Simulation summary

beta-NiMn, under uniaxial strain of +1% in the [001] direction
functional: v2-sregTM
density of states N(E) averaged over approximately E_F ± 0.2 eV: 0.746 states/eV per atom
average Fermi velocity: 3.172 10⁵ m/s
spin polarization near the Fermi level: -61.95 %
largest local spin magnetic moment μ_spin: 3.531 Bohr magnetons

BaBiS3 [#2]
functional: r2SCAN meta-GGA
density of states N(E) averaged over approximately E_F ± 0.2 eV: 0.177 states/eV per atom

W2CrMo [#123]
functional: r²SCAN+rVV10
remark: doubtful: it includes the strain energy of another functional's geometry
formation energy per atom: 0.1 eV per atom

NbW4Mo5 [#123]
functional: MACE-MPA-0 (machine-learned potential)
elastic stiffness constant C44: 104.9 GPa
isotropic Poisson ratio (VRH): 0.325
longitudinal wave velocity of the polycrystalline aggregate: 6.069 km/s
transverse elastic wave velocity in the polycrystal: 3.087 km/s
θ_D from elastic constants: 408.2 K

Cu2MgGeS2Se2 [#5]
functional: TASK
average electron effective mass: 0.28 m0

La8Cu2Ag [C2/m], -2.4% biaxial strain in the (010) plane, other dimensions held
functional: DFT-LDA
computed band gap: 0.0 eV

NiAs-type titanium monotelluride
functional: DFT-LDA
V/N: 20 Å3/atom
observed: volume = 20.34 Å³/atom (diffraction)

Mg2GeS4 [#164]
functional: MACE-MPA-0 (machine-learned potential)
polycrystalline shear modulus in the Voigt-Reuss-Hill approximation: 24.15 GPa
E_VRH: 63.06 GPa
elastic stiffness constant C11: 78.95 GPa
elastic stiffness constant C12: 40.95 GPa
elastic stiffness constant C13: 31.04 GPa
elastic stiffness constant C33: 129.7 GPa

CsPrCdSe3 [#63], (001)-plane biaxial strain: -2%
functional: MACE-MPA-0 (machine-learned potential)
V/N: 33 Å3/atom
observed: unstrained CsPrCdSe3 (Cmcm): volume = 32.43 Å³/atom (153 K, diffraction)

NbCo4Mo [#12]
functional: PBEsol+SOC
density of states N(E) averaged over approximately E_F ± 0.2 eV: 1.402 states/eV per atom
largest local spin magnetic moment μ_spin: 0.844 Bohr magnetons
maximum absolute m_orb over all atomic sites: 0.057 Bohr magnetons

Ba3CaLa2N4 [#6]
functional: r2SCAN meta-GGA
V/N: 26 Å3/atom

Co3PdNi2 [#156]
functional: GGA-PBEsol
formation energy per atom: 0.1 eV per atom

Nb2Ir5Mn [#38]
functional: PET-OMat-S (machine-learned potential)
remark: without LO-TO splitting
ω_max(Γ): 242 cm⁻¹

TiMo2 [#194]
functional: PET-OMat-S (machine-learned potential)
V/N: 17 Å3/atom

InAlPSb [#11], (001)-plane biaxial strain: -1%
functional: r2SCAN meta-GGA
lattice constant a: 3.771 Å
b lattice parameter: 4.921 Å
lattice parameter c: 9.871 Å
density: 5.376 g/cm³
mean nearest-neighbour (NN) spacing: 2.587 Å
shortest bond length from Al to its first coordination sphere: 2.387 Å

La2Ni2In [#127], (100)-plane biaxial strain: +2.4%
functional: DFT-LDA
density of states N(E) averaged over approximately E_F ± 0.2 eV: 0.695 states/eV per atom
strain energy: 6.644 meV per atom
mean in-plane normal stress in the tension-positive convention: 2.034 GPa